First-principles data

goethite (HFeO2), no spin; GGA-PBE; V/N 7.6 Å^3/atom; vs lab value: HFeO2 (Pnma): volume = 8.63 Å³/atom (273 K, diffraction)